D022 VPd3 in I4/mmm, (100) surface, 3.8 Å film by WC => net magnetic moment 0.47 μB/atom
HfGe<sub>2</sub>N<sub>4</sub> in #160 by rVV10 => theoretical band gap 1.03 eV
InS, I<sub>S</sub> in a sheet, site fraction 1/18 by PBE+D3(BJ) (remark: doubtful: it includes the strain energy of another functional's geometry) => substitution energy 1.24 eV
LaYO<sub>2</sub>I<sub>2</sub> in #74, 2D sheet, layer count 2 by LDA => electron affinity 3.13 eV
Cd<sub>3</sub>SSe<sub>2</sub> in #119 by HSE06@PBE => theoretical smallest direct gap 1.491 eV
IrCo<sub>5</sub> in #65, (010) facet, 21.0 Å thick film by PBEsol => work function 4.74 eV
ordered HgS<sub>0.5</sub>Se<sub>0.5</sub> in #156, (11-20) facet, 6.4 Å thick film by PBE+D3(BJ) (remark: doubtful: it includes the strain energy of another functional's geometry) => surface energy 0.32 J/m2
chalcopyrite ZnGeP2 in I-42d, (110) surface, 5.8 Å film by r2SCAN+D3(BJ) => ionization energy 5.64 eV
LaPd<sub>2</sub>Ge<sub>2</sub> in #139, (100) facet, 6.5 Å thick film by PBE => density of states within about 0.2 eV of the Fermi level 0.880 states/eV per atom
γ-AlH<sub>3</sub>, (001) facet, 8.6 Å thick film by HSE06@PBE => ionization energy 6.45 eV
Hf<sub>5</sub>C<sub>2</sub>N<sub>3</sub> in #139, (110) facet, 9.1 Å thick film by PBE => density of states within about 0.2 eV of the Fermi level 0.194 states/eV per atom
α-ThSiO<sub>4</sub>, (100) facet, 10.7 Å thick film by HSE06 => theoretical smallest direct gap 6.132 eV
LiCuCl2 in P3m1 by PET-OMAD-S (machine-learned potential) => shear modulus (Hill average) 7.51 GPa, Young's modulus (Hill average) 21.22 GPa, elastic constant C11 54.97 GPa, elastic constant C12 41.98 GPa, elastic constant C13 28.51 GPa, elastic constant C33 56.82 GPa
SnGe2O6 in C2/c, Sb substituting for Sn, 1 in 4 by revPBE+D3 (remark: doubtful: it includes the strain energy of another functional's geometry) => substitution energy 1.69 eV
PtSTe in Cm, As substituting for Te (site 2 of 3), 1 in 12 by PBEsol => lattice constant a 10.29 Å, lattice constant b 7.576 Å, lattice constant c 8.275 Å, mean distance from the doped site to its 3 nearest neighbours 2.501 Å, change in volume per atom -1.330 %
ordered Sc<sub>0.8</sub>In<sub>0.2</sub>N in #12 by PBEsol => shortest distance between two atoms 2.190 Å
Bi<sub>2</sub>Sb<sub>2</sub>SeTe<sub>5</sub> in #6 by LDA => volume 31.4 Å³/atom
PbSiCSn in #25 by rev-vdW-DF2 => formation energy 0.38 eV/atom
cubic K3Sb in Fm-3m by PBEsol => lattice constant a 8.398 Å, density 2.680 g/cm³, mean distance to the nearest neighbour 3.637 Å, shortest distance between two atoms 3.637 Å; vs measured: a = 8.493 Å (cubic, BiF3 type), density 2.59 g/cm³ (cubic, BiF3 type, X-ray density)
GeSiN2O in Cm, neutral N vacancy (next to 1 Ge and 2 Si), 30-atom cell by PBEsol => theoretical widest gap near the Fermi level 1.695 eV, theoretical gap between filled and empty levels 0.558 eV
LiBiO<sub>3</sub> in #148, v<sub>Bi</sub><sup>0</sup>, 40-atom simulation cell by r2SCAN => mean outward shift of the defect site's first shell of neighbours 0.228 Å, largest shift of a host atom 0.351 Å
MnBi<sub>2</sub>Se<sub>2</sub>Te<sub>2</sub> in #160 by rev-vdW-DF2 => net magnetic moment 0.71 μB/atom
NaLiTaNbO6 in R3 by LAK (remark: doubtful: it includes the strain energy of another functional's geometry) => energy of mixing from Li2TaNbO6 and Na2TaNbO6 in the R3 structure 13.30 meV/atom
GaAl<sub>3</sub>B<sub>2</sub>AsP<sub>5</sub> in #8 by WC => hole mass (harmonic mean over directions) 0.326 m_e
AlGa2BN4 in Amm2 by PET-MAD-S 1.6+D3(BJ) (machine-learned potential) => formation energy -0.89 eV/atom
BaMg<sub>2</sub>Bi<sub>2</sub> in #164, ε<sub>biaxial</sub> = +1.5%, strain plane (0001) by PBE => lattice constant a 4.993 Å, lattice constant c 8.261 Å; vs measured: unstrained BaMg2Bi2 (P-3m1): a = 4.86, c = 8.22 Å (diffraction)
Ta<sub>6</sub>NiZn in #200, Mg<sub>Zn</sub>, site fraction 1/4 by PBEsol => lattice constant a 5.091 Å, mean distance from the doped site to its 12 nearest neighbours 2.890 Å, change in volume per atom 0.787 %
rock-salt YSb in #225, (001) facet, 6.1 Å thick film by PBE => work function 4.06 eV
AgInI<sub>4</sub> in #10 by PBE+D3(BJ) => bulk modulus 17 GPa
BiSbS<sub>3</sub> in #8, Cd<sub>Bi</sub> (3-fold site), site fraction 1/6 by PBE+D3(BJ) (remark: doubtful) => net spin moment of the cell 0.011 μB, largest spin moment on one atom 0.012 μB
Hf3Ge3N8 in Imm2 by B3LYP => theoretical widest gap near the Fermi level 2.355 eV, theoretical gap between filled and empty levels 2.355 eV
Sc<sub>2</sub>Ge<sub>2</sub>Se<sub>3</sub>S<sub>2</sub> in #164 by rVV10 => hole mass (harmonic mean over directions) 0.667 m_e, shear modulus (Hill average) 24.12 GPa, Young's modulus (Hill average) 61.26 GPa, elastic constant C11 99.30 GPa, elastic constant C12 29.08 GPa, elastic constant C13 22.41 GPa